DFT results

* 3C-AlN, +4.5% [001] uniaxial strain, lateral dimensions fixed: DFT (r2SCAN) ΔE vs. the undeformed cell 19.54 meV atom⁻¹, uniaxial stress (tension positive) 13.70 GPa
* orthorhombic Na₃PS₄ (space group Pmn2₁): HSEsol computed minimum direct band gap 3.916 eV [experiment: Na3PS4 (P-421c): band gap 4.05 eV (powder, UV-vis diffuse reflectance)]
* tetragonal Mg₄Zn₂GeO₈ (space group I4/mmm): DFT (r2SCAN) volume per atom 10.0 Å³ per atom
* hexagonal Ag₃In (space group P6₃/mmc): MS-PBEl N(E) within ~0.2 eV of EF 0.298 states/eV per atom
* orthorhombic ZnAgIn₂Al₆ (space group Amm2): BLYP (remark: doubtful: it includes the strain energy of another functional's geometry) ΔEf 0.02 eV per atom
* V2SiMoC4 (space group P3m1), -1.5% biaxial strain in the (0001) plane: DFT (r2SCAN) volume per atom 11.3 Å³ per atom
* KInH2 (space group Cmcm): SG4 ΔEf -0.08 eV per atom
* cubic ZrPtSn (space group F4̄3m), uniaxially strained by -1.5% along [001]: DFT (PBEsol) ΔE vs. the undeformed cell 2.555 meV atom⁻¹, uniaxial stress (tension positive) -2.465 GPa
* tetragonal LiCuGa₂Se₄ (space group I4̄2m), uniaxially strained by +0.5% along [100]: hybrid DFT (HSE06) cell length c 11.71 Å, mass density 4.840 g/cm^3, average nearest-neighbor distance 2.442 Å, shortest Li nearest-neighbour distance 2.484 Å, maximum distance from Li to its first-shell neighbors 2.484 Å, average transverse strain -0.186 %
* tetragonal CsNa₂SbO₄ (space group I4̄2m): DFT (LDA) computed Eg 2.38 eV
* orthorhombic Zr₄PdZn (space group Cmmm): optPBE-vdW ΔEf -0.35 eV per atom
* monoclinic AlSnGe₂C₃N (space group Pm): PET-OMat-S (machine-learned potential) ΔEf 0.18 eV per atom
* tetragonal PdAuAgGa (space group I4̄m2): optPBE-vdW volume per atom 16.8 Å³ per atom
* rhombohedral MgIn₂PbCl₆ (space group R3): DFT (r2SCAN) c44 -5.59 GPa
* monoclinic BaSr₂Zn₃O₆ (space group C2), at 4.5 gigapascals: BEEF-vdW volume per atom 15.8 Å³ per atom
* D022 MoNi₃ (space group I4/mmm): BLYP (remark: doubtful: it includes the strain energy of another functional's geometry) ΔEf -0.02 eV per atom
* Zr4Cd (space group I4/mmm): MACE-MPA-0 (machine-learned potential) wavenumber of the lowest-lying optical phonon at the Brillouin zone centre (negative if imaginary) 69.21 1/cm
* BaPbBiTaO6 (space group Cm): DFT (PBEsol) vt (polycrystal) 2.035 km/s, θD from the mean sound velocity 274.5 K
* cubic Ba₃BiO (space group Pm3̄m): DFT (PBEsol) Voigt-Reuss-Hill Poisson ratio ν_VRH 0.255, longitudinal acoustic velocity (polycrystalline average) 3.316 km/s, vt (polycrystal) 1.903 km/s, θD from the mean sound velocity 200.5 K
* triclinic ScPOTeSe₂ (space group P1): DFT (r2SCAN) electron effective mass m* 1.00 m_e
* orthorhombic CsBrF₂ (space group Pnnm): evGW0@r2SCAN computed minimum direct band gap 8.251 eV
* hexagonal WZrGe₂ (space group P6̄m2): vdW-DF3-opt2 (remark: doubtful) N(E) within ~0.2 eV of EF 0.566 states/eV per atom
* monoclinic SrCO₃ (space group C2/m): revTPSS (remark: doubtful: it includes the strain energy of another functional's geometry) ΔE relative to R3m 5.71 meV atom⁻¹
* monoclinic Na₂SnCl₄F₂ (space group C2/m): r2SCAN+D3(BJ)-ATM electron effective mass m* 0.65 m_e
* trigonal RhPt₂Ge₂ (space group P3̄m1): hybrid DFT (HSE06) ΔEf -0.44 eV per atom
* MoSi2-type Au₂Al, biaxially strained by +3% in the (110) plane: EAM (force field) volume per atom 17.9 Å³ per atom
* orthorhombic BaHgSe₂ (space group Amm2), uniaxially strained by +2% along [100]: r2SCAN+D3(BJ)+SOC ΔE vs. the undeformed cell 1.989 meV atom⁻¹, uniaxial stress (tension positive) 1.026 GPa
* Mg2Si (space group Fm-3m), -1% biaxial strain in the (111) plane: SevenNet-0+D3(BJ) (machine-learned potential) volume per atom 20.4 Å³ per atom [experiment: unstrained Mg2Si (Fm-3m): volume 21.22 Å³/atom (diffraction)]
* orthorhombic InPO₄ (space group Cmcm), keeping the BiPO₄ lattice: PBEsol+D3 computed minimum direct band gap 1.086 eV
* MgHfPtZn (space group F-43m), +1.5% biaxial strain in the (001) plane: rSCAN N(E) within ~0.2 eV of EF 0.433 states/eV per atom, mean Fermi velocity ⟨vF⟩ 4.529 10⁵ m/s
* rhombohedral Na₂AgTlBr₆ (space group R3): HISS Hill shear modulus 5.58 GPa, VRH Young's modulus 15.50 GPa, c11 31.92 GPa, c12 21.04 GPa, c13 18.17 GPa, c33 32.93 GPa
* rhombohedral CdInPSe (space group R3m): DFT (PBEsol) directionally averaged hole effective mass (harmonic mean) 0.110 m_e, Hill shear modulus 23.14 GPa, VRH Young's modulus 61.49 GPa, c11 95.87 GPa, c12 42.76 GPa